First-principles data

crystal, space group, case, functional, K0 [GPa], experiment
Al2PSb, "R3m, No. 160", -, DFT-PBEsol, 66, -
CdInGaTe4, "I-4, No. 82", -, DFT (LDA), 35, -
PdAuSnSb, "P3m1, No. 156", -, PET-OMAD-S (machine-learned potential), 99, -
SrCaTe2, "P4/mmm, No. 123", -, PET-OMAD-S (machine-learned potential), 40, -
AlB2-type titanium diboride, -, -, DFT-PBEsol, 266, bulk modulus 247.5 GPa
diamond cubic Si, Fd-3m, -, DFT-PBEsol, 94, bulk modulus 98.8 GPa (300 K)
Co2ZrSi2, I4/mmm, at 5 GPa, PET-OMAD-S (machine-learned potential), 206, -
wolfram, -, -, DFT-PBE, 309, "bulk modulus 300 GPa (single crystal, from elastic constants)"
PtAg3, Pmmm, -, DFT-PBEsol, 153, -
zinc-blende GaSb, F-43m, -0.75% biaxial strain in the (110) plane, DFT-PBEsol, 55, "unstrained GaSb (cubic, F-43m): bulk modulus 55 GPa"
InGaP2, P3m1, -, PET-OMAD-S (machine-learned potential), 69, -
wurtzite CdTe, P63mc, -, DFT-PBEsol, 42, CdTe (F-43m): bulk modulus 42.1 GPa